{"formula": "LaYAl2O6", "sg": "R32", "case": "-0.5% uniaxial strain along [0001]", "xc": "HSE06@PBE", "theoretical direct band gap [eV]": 6.739}
{"formula": "h-boron nitride", "sg": "P6_3/mmc", "case": "+0.8% uniaxial strain along [11-20]", "xc": "PBEsol", "theoretical direct band gap [eV]": 3.454, "measured": "BN (hexagonal (layered), P63/mmc): smallest direct gap 6.42 eV (film, 300 K, photocurrent excitation spectroscopy)"}
{"formula": "GeSc2Se2Te2", "sg": "I-4m2", "case": "+1.5% uniaxial strain along [100]", "xc": "r2SCAN", "theoretical direct band gap [eV]": 0.640}
{"formula": "CdZnSSe", "sg": "Pmm2", "case": "+2.4% uniaxial strain along [010]", "xc": "HSE06@PBE", "theoretical direct band gap [eV]": 1.873, "measured": "Cd0.5Zn0.5S0.5Se0.5 (wurtzite, P63mc): band gap 2.45 eV (film, 300 K, optical transmission)"}
{"formula": "actinium nitride (AcN)", "sg": "P6_3mc", "xc": "TPSS", "remark": "doubtful: the gap is so narrow that the bands may be crossed or inverted", "theoretical direct band gap [eV]": 0.666}
{"formula": "InGaN2", "sg": "R-3m", "xc": "B3LYP", "theoretical direct band gap [eV]": 2.044, "measured": "In0.5Ga0.5N (alloy, wurtzite, P63mc): band gap 1.75 eV (film, 295 K, optical absorption)"}
{"formula": "Sr2SbNbO6", "sg": "Amm2", "xc": "PBE0", "theoretical direct band gap [eV]": 4.680}
{"formula": "Al3P2Sb", "sg": "Imm2", "xc": "PBE+D3(BJ)", "theoretical direct band gap [eV]": 0.708}
{"formula": "rubidium tetrafluoroaluminate (RbAlF4)", "sg": "Pmmn", "xc": "HSE06@PBE", "theoretical direct band gap [eV]": 9.605}
{"formula": "orthorhombic CaHfO3", "sg": "Pnma", "case": "+1.5% biaxial strain in the (100) plane, other dimensions held", "xc": "LDA", "theoretical direct band gap [eV]": 4.398}
{"formula": "CdInAlO4", "sg": "R3m", "case": "+6.75% shear strain between [11-20] and [0001]", "xc": "PBEsol", "theoretical direct band gap [eV]": 0.950}
{"formula": "PbGe3S4", "sg": "Pm", "case": "on the lattice of PbGe3Se4", "xc": "optB88-vdW", "theoretical direct band gap [eV]": 1.283}
{"formula": "demicheleite-(Cl) (bismuth sulfochloride)", "xc": "LDA", "theoretical direct band gap [eV]": 1.803, "measured": "band gap 1.89 eV (experimental value quoted from Springer Materials)"}
{"formula": "TiSiC2", "sg": "P6_3mc", "xc": "GW (G₀W₀@PBE)", "theoretical direct band gap [eV]": 1.716}
{"formula": "BaAl2SnO6", "sg": "I-42m", "xc": "PBE0@PBE", "theoretical direct band gap [eV]": 3.046}
{"formula": "SnWO5", "sg": "I4mm", "xc": "HSE06@PBE", "theoretical direct band gap [eV]": 4.267}
{"formula": "Ba2ZnBi2", "sg": "Ibam", "case": "+3% biaxial strain in the (010) plane, other dimensions held", "xc": "PW91", "remark": "doubtful: the gap is so narrow that the bands may be crossed or inverted", "theoretical direct band gap [eV]": 0.276}
{"formula": "Mg2ScNbO6", "sg": "P4/mmm", "xc": "revPBE", "theoretical direct band gap [eV]": 1.873}
{"formula": "Pb8Cd2S5Te5", "sg": "Cm", "xc": "PBE", "theoretical direct band gap [eV]": 0.969}
{"formula": "Na3CuBr4", "sg": "P-43m", "xc": "PW91", "theoretical direct band gap [eV]": 1.925}
{"formula": "Pb2ZrSnO6", "sg": "R3m", "xc": "HSE06@PBE", "theoretical direct band gap [eV]": 4.527}
{"formula": "CuAu-ordered InGaP2", "xc": "PBE", "theoretical direct band gap [eV]": 0.747, "measured": "Ga0.5In0.5P (alloy, F-43m): band gap 1.98 eV"}
{"formula": "RuSeTe", "sg": "Pmn2_1", "xc": "PBE", "theoretical direct band gap [eV]": 0.837}
{"formula": "Na2FBr", "sg": "Pmmn", "case": "-2.4% biaxial strain in the (100) plane", "xc": "PBE0", "theoretical direct band gap [eV]": 5.503}
{"formula": "LuAuSn", "sg": "F-43m", "xc": "r2SCAN", "remark": "doubtful: the gap is so narrow that the bands may be crossed or inverted", "theoretical direct band gap [eV]": 1.030}
{"formula": "TaNbO5", "sg": "Pmm2", "xc": "rSCAN", "theoretical direct band gap [eV]": 2.936}
{"formula": "SrSnTi2O6", "sg": "P4/mmm", "xc": "HSE03", "theoretical direct band gap [eV]": 2.454}
{"formula": "Pb5STe4", "sg": "I4/mmm", "case": "at 1.5 GPa", "xc": "r²SCAN+rVV10", "theoretical direct band gap [eV]": 0.592}
{"formula": "Pb2HfTiO6", "sg": "I4mm", "case": "at 2.5 GPa", "xc": "HSE03", "theoretical direct band gap [eV]": 3.589}
{"formula": "2H-tin disulfide", "sg": "P-3m1", "case": "-1.2% biaxial strain in the (0001) plane", "xc": "GW (G₀W₀@PBE)", "theoretical direct band gap [eV]": 2.686, "measured": "unstrained SnS2 (CdI2 type (C6), P-3m1): smallest direct gap 2.88 eV (direct transition, optical absorption)"}
{"formula": "W3MoS2Se6", "sg": "Pm", "case": "+3% uniaxial strain along [010], other dimensions held", "xc": "LDA", "theoretical direct band gap [eV]": 1.223}
{"formula": "BST50 (BaSrTi2O6)", "sg": "P4/mmm", "xc": "GW (G₀W₀@PBE)", "theoretical direct band gap [eV]": 3.452, "measured": "BaSrTi2O6 (alloy, Pm-3m): smallest direct gap 3.96 eV (film, optical transmittance)"}